Simulation summary

hexagonal MgCdSSe (space group #186) by LDA → volume 25.1 Å³ per atom
cubic MgLu3N (space group #221) by r²SCAN (remark: without LO-TO splitting) → highest zone-center phonon 355 cm⁻¹
trigonal NaLiCdO2 (space group #156) by MACE-MPA-0 (machine-learned potential) → volume 12.9 Å³ per atom
rhombohedral Zr3N4 (space group #166), +0.8% isotropic strain within the (0001) plane by evGW0@r²SCAN → theoretical smallest direct gap 1.620 eV; vs experiment: unstrained Zr3N4 (cubic Th3P4 type, I-43d): band gap 1.6 eV (direct; spectroscopy combined with theory, soft X-ray spectroscopy)
MnCo5Pt2 (space group I4/mmm) by MGGAC → density of states within about 0.4 eV of the Fermi level 0.479 states/eV per atom, spin polarisation near the Fermi level -39.37 %, largest spin moment on one atom 3.692 μB
trigonal CsNaSeF6 (space group #149) by GGA-PBEsol (remark: without LO-TO splitting) → highest zone-center phonon 518 cm⁻¹
cubic MgScIrSn (space group #216) by HSE → theoretical band gap 1.04 eV
rhombohedral Zn2BiS (space group #166) by GGA-PBEsol → volume 19.8 Å³ per atom
rhombohedral SrHfP2 (space group #166) by MS2 → formation energy -1.25 eV per atom
triclinic SrScF5 (space group #2) by GGA-PBEsol → shear modulus (Hill average) 28.03 GPa, Young's modulus (Hill average) 70.53 GPa, Poisson's ratio (Hill average) 0.258, longitudinal speed of sound in a polycrystal 4.907 km/s, transverse speed of sound in a polycrystal 2.801 km/s
rhombohedral In5Al2As5Sb2 (space group #160) by PBEsol0 → theoretical band gap 0.50 eV
GaBNAs (space group P-6m2) by PET-OMAD-S+D3(BJ) (machine-learned potential) → volume 15.1 Å³ per atom
wurtzite CdSe, -0.8% isotropic strain within the (11-20) plane by GGA-PBEsol → volume 28.1 Å³ per atom; vs experiment: unstrained CdSe (P63mc): volume 28.05 Å³/atom (diffraction)
CaMn2P2 (space group P-3m1), +0.75% uniaxial strain along [0001] by GGA-PBEsol → volume 16.2 Å³ per atom
tetragonal SrCdSi (space group #119) by TM → volume 25.9 Å³ per atom
PbCdSe2 (space group R-3m), +2% uniaxial strain along [0001], other dimensions held by GGA-PBEsol → theoretical smallest direct gap 0.710 eV
tetragonal Nb2Tl (space group #139) by LDA → volume 18.9 Å³ per atom
BaSr3Mg2As4 (space group Cm), on the lattice of BaSr3Mg2P4 by evGW@r²SCAN → theoretical band gap 1.81 eV
tetragonal Lu3O4Br (space group #123) by MACE-MPA-0 (machine-learned potential) → formation energy -3.44 eV per atom
orthorhombic SnSe (space group #42), under 2 GPa by vdW-DF3-opt2 → volume 27.0 Å³ per atom; vs experiment: SnSe (Fm-3m) at ambient pressure: volume 27.27 Å³/atom (diffraction)
tetragonal CdHgZn2Se4 (space group #111), in the CdHgZn2S4 lattice by PET-OMAD-S (machine-learned potential) → lowest optical phonon at the zone centre (negative if imaginary) -31.02 cm⁻¹
monoclinic MgHfSiO5 (space group #9), under 8 GPa by DSH → theoretical band gap 8.11 eV
rhombohedral MgCdZn5O7 (space group #160) by PBEsol+U → theoretical smallest direct gap 0.685 eV
monoclinic Rb2Na4Ag2SO3 (space group #6) by HSE → electron effective mass 0.65 electron masses
rhombohedral SrCa3Ag6Ga2 (space group #160) by GGA-PBEsol → volume 21.2 Å³ per atom
rhombohedral Ta2NbV3 (space group #166) by GGA-PBEsol → bulk modulus 206 GPa
orthorhombic Cs2CaTe2 (space group #72) by LMBJ → theoretical smallest direct gap 3.517 eV
tetragonal Ni7Al (space group #139), -0.75% isotropic strain within the (100) plane by r²SCAN → volume 10.7 Å³ per atom
CdHgO2 (space group I-42d) by r²SCAN+rVV10 → formation energy -0.72 eV per atom
rhombohedral Nb2W2C3 (space group #160) by HSE → theoretical band gap 0.00 eV
rhombohedral Te2P2S (space group #166) by LDA → theoretical band gap 0.36 eV
triclinic LaLu5WO12 (space group #1) by HSE → theoretical band gap 4.37 eV